First-principles data

Calculations on InAl3Sb4 [P-43m] (at 1 GPa) with GW (G0W0 from HSE06) yield a calculated band gap of 1.60 eV.
Calculations on CaScLi2Ga2 [P-3m1] with BEEF-vdW yield a mean atomic volume of 21.0 Å³ per atom.
With r²SCAN, we obtain for InBiO2 [C2/m] a formation enthalpy of -1.36 eV atom⁻¹.
Calculations on VCr2Co6Al3 [Immm] with GGA-PBEsol yield a mixing enthalpy with respect to Fm-3m CrCo2Al and Fm-3m VCo2Al of -9.919 meV per atom, a VRH Poisson's ratio of 0.293, a longitudinal sound speed in the polycrystalline material of 7.041 km s⁻¹, a transverse sound velocity v_t of the polycrystalline aggregate of 3.809 km s⁻¹ and a Debye temperature from elastic constants of 563.8 K.
With MACE-MPA-0 (machine-learned potential), we obtain for TaRu2Pt [I-4m2] a formation enthalpy of -0.37 eV atom⁻¹.
Calculations on MnGaSi [I4/mmm] with BLYP yield a formation enthalpy of -0.02 eV atom⁻¹.
With GGA-PBEsol, we obtain for K5PS [P4/mmm] (remark: doubtful: two programs disagree under PBEsol) a directionally averaged hole effective mass (harmonic mean) of 0.977 m₀.
With MACE-MPA-0+D3(BJ) (machine-learned potential), we obtain for Mg2Al2S3Te2 [P-3m1] an elastic tensor component C44 of 10.72 GPa and a VRH Poisson's ratio of 0.294.
With DD-RSH-CAM, we obtain for MnTiF6 [Fm-3m] (-2% uniaxial strain along [111]) a net spin moment of 0.62 Bohr magnetons per atom.
With HSE06, we obtain for Ag3VSSe3 [R3m] a calculated E_g^dir of 1.780 eV.
Calculations on Nb2VCN2 [Amm2] with GGA-PBEsol yield a mean atomic volume of 10.1 Å³ per atom.
Calculations on Hf3N4 [C2/m] with r²SCAN yield a mean bond length at the Hf site for 6-fold coordination of 2.210 Å.
Calculations on Li7O2I3 [I4/mmm] with vdW-DF3-opt1 yield a mean atomic volume of 16.3 Å³ per atom.
With SG4, we obtain for NiMgGe [P4/nmm] a mean atomic volume of 15.4 Å³ per atom. Experimentally, NiMgGe (Pnma) has a volume of 15.25 Å³/atom (293 K, diffraction).
With GGA-PBEsol, we obtain for InAgSe2 [P2/m] a compression modulus of 53 GPa. When InAgSe2 (chalcopyrite, I-42d) is measured, the bulk modulus is 42 GPa.
With HSEsol, we obtain for Cu2O [P43212] a calculated band gap of 1.12 eV. When Cu2O (cuprite, Pn-3m) is measured, the band gap is 2.2 eV.
Calculations on Cd5SSe3Te [R3m] (-1.2% uniaxial strain along [11-20]) with PET-MAD-S 1.6 (machine-learned potential) (remark: without LO-TO splitting) yield an ω_max(Γ) of 273 cm^-1.
With BEEF-vdW, we obtain for InAlS3 [C2/m] a directionally averaged hole effective mass (harmonic mean) of 3.507 m₀.
With HSE06, we obtain for AlB4N3P2 [Cm] a calculated band gap of 0.00 eV.
With PBE0, we obtain for AuInI4 [I-4] (on the lattice of AgInI4) a calculated E_g^dir of 3.300 eV.
With vdW-DF-C09, we obtain for SnVS4 [P2/m] an electronic DOS in a window of about ±0.2 eV centered on the Fermi energy of 0.445 states/eV per atom, a spin polarization near E_F of 46.18 % and a highest spin magnetic moment among all atomic sites of 0.747 Bohr magnetons.
Calculations on Te2Se [R3m] (-2% biaxial strain in the (0001) plane) with r2SCAN+D3(BJ) yield a strain along the (0001) plane normal of 1.563 %.
Calculations on CsIrTe2 [P63/mmc] with B3LYP yield a lowest optical-branch frequency at the BZ center (negative for an imaginary mode) of 22.45 cm^-1.
Calculations on Y3AlHf2N4 [Cm] with BEEF-vdW yield a formation enthalpy of -1.19 eV atom⁻¹.